Computed values

HfO$_{8}$Ti$_{2}$Zr (Pmm2, no. 25); DFT (PBEsol); atomic volume: 12.7 Å³ per atom
Ga$_{4}$N$_{3}$P (Imm2, no. 44); PBE+D3(BJ); atomic volume: 13.6 Å³ per atom
Mg$_{6}$O$_{7}$Zn (R$\bar{3}$m, no. 166); MACE-MPA-0 (machine-learned potential); atomic volume: 9.7 Å³ per atom
Br$_{6}$CdCs$_{2}$Pb (Fm$\bar{3}$m, no. 225), (001) plane strained biaxially by +2%; PET-OMat-S (machine-learned potential); atomic volume: 40.2 Å³ per atom
Cd$_{6}$S$_{3}$SeTe$_{2}$ (P3m1, no. 156), uniaxial strain ∥ [11$\bar{2}$0]: +0.75%; Stillinger-Weber (force field); atomic volume: 28.2 Å³ per atom
CdHgS$_{2}$ (P6$_{3}$mc, no. 186); DFT (PBEsol); atomic volume: 25.2 Å³ per atom
NaRb$_{5}$Se$_{3}$ (P$\bar{6}$2m, no. 189); DFT (PBE); atomic volume: 42.7 Å³ per atom
defect chalcopyrite CdGa$_{2}$Se$_{4}$, (001) plane strained biaxially by +4.5%; DFT (PBEsol); atomic volume: 26.1 Å³ per atom; vs expt.: unstrained CdGa2Se4 (I-4): volume = 25.28 Å³/atom (diffraction)
HfO$_{9}$Pb$_{3}$Ti$_{2}$ (P4mm, no. 99); SevenNet-l3i5 (machine-learned potential); atomic volume: 14.2 Å³ per atom
CoCu$_{2}$Ni (Pmm2, no. 25), uniaxial strain ∥ [100]: +2%; EAM (force field); atomic volume: 11.5 Å³ per atom
AsMg$_{3}$P (Pmm2, no. 25), (010) plane strained biaxially by +3%; WC; atomic volume: 23.8 Å³ per atom
C$_{3}$Ge$_{3}$Pb$_{4}$Sn$_{2}$ (P3m1, no. 156); r²SCAN+rVV10; atomic volume: 23.2 Å³ per atom
CoHoNiSb$_{2}$ (P4/nmm, no. 129); DFT (PBE); atomic volume: 19.3 Å³ per atom
calcite-type BInO$_{3}$; DFT (PBE); atomic volume: 11.0 Å³ per atom; vs expt.: volume = 10.36 Å³/atom (296 K, diffraction)
In$_{2}$N$_{5}$Sc$_{3}$ (R$\bar{3}$m, no. 166), (0001) plane strained biaxially by -0.8%; DFT (PBEsol); atomic volume: 11.6 Å³ per atom
Cu$_{2}$P$_{2}$Zr (P$\bar{3}$m1, no. 164); DFT (PBEsol); atomic volume: 15.0 Å³ per atom